Simulation summary

[DFT-PBEsol] V2MoO8 (Cmm2), -0.75% uniaxial strain along [010]: average volume per atom = 12.9 Å³ per atom; vs lab value: unstrained V2MoO8 (Cmm2): volume 13.18 Å³/atom (diffraction)